hybrid DFT (HSE06) gives NaRb2Te4Tl (No. 187) a calculated energy band gap of 1.32 eV.
hybrid DFT (HSE06) gives AgGaI4 (No. 82) a calculated energy band gap of 3.46 eV.
r2SCAN+U gives FeHO5Pb3 (No. 173) a calculated energy band gap of 2.34 eV.
DFT (r2SCAN) gives C4RhSc2Zr (No. 71) (no spin) a calculated energy band gap of 0.00 eV.
hybrid DFT (HSE06) gives CrH2O2 (No. 98) a calculated energy band gap of 3.31 eV.
HSEsol gives Ba2PbWO6 (R-3) a calculated energy band gap of 2.91 eV.
DFT (PBE) gives Ca3NTl (No. 221) a calculated energy band gap of 0.00 eV.
HSE06+D3 predicts that F3ISn2 (No. 59) has a calculated energy band gap of 3.25 eV.
DFT (r2SCAN) gives H10Li3Ni2 (No. 69) a calculated energy band gap of 0.00 eV.
hybrid DFT (HSE06) gives Mn3SiO8 (Cmmm) a calculated energy band gap of 2.03 eV.
hybrid DFT (HSE06) predicts that CsRh3Se5 (No. 12) has a calculated energy band gap of 0.65 eV.
hybrid DFT (HSE06) predicts that O6Os2Ra (No. 2) has a calculated energy band gap of 1.57 eV.
DD-r2SCANH with spin-orbit coupling gives F5Na4Tl (No. 166) a calculated energy band gap of 3.77 eV.
r2SCAN+rVV10 gives BrClCs2 (No. 166) a calculated energy band gap of 5.04 eV.
r2SCANh gives Lu2MgO6Ti (No. 26) a calculated energy band gap of 4.29 eV.
hybrid DFT (HSE06) gives potassium hexaiodotellurate (No. 225) a calculated energy band gap of 1.68 eV. Experiment gives K2TeI6 (P21/c) an optical gap of 1.38 eV (optical).
HSEsol predicts that CuPS3 (No. 20) has a calculated energy band gap of 2.43 eV. When CuPS3 (P42/mnm) is measured, the band gap is 2.2 eV (298 K, UV-vis diffuse reflectance).
hybrid DFT (HSE06) gives I6Mg2Pb (No. 148) a calculated energy band gap of 3.90 eV.
r2SCANh gives GaNaTe2 (No. 140) a calculated energy band gap of 1.05 eV.
r2SCAN+U+rVV10 predicts that HO4V2 (No. 6) has a calculated energy band gap of 0.00 eV.
r2SCAN+U gives MnO6PoRa2 (No. 225) a calculated energy band gap of 0.54 eV.
hybrid DFT (HSE06) gives LiMgPdSn-type CoFeSiV a calculated energy band gap of 0.00 eV.
DFT (r2SCAN) predicts that InNOZn (No. 156) has a calculated energy band gap of 0.28 eV.
an optimally tuned hybrid predicts that dolomite calcium magnesium carbonate (No. 148) has a calculated energy band gap of 9.38 eV.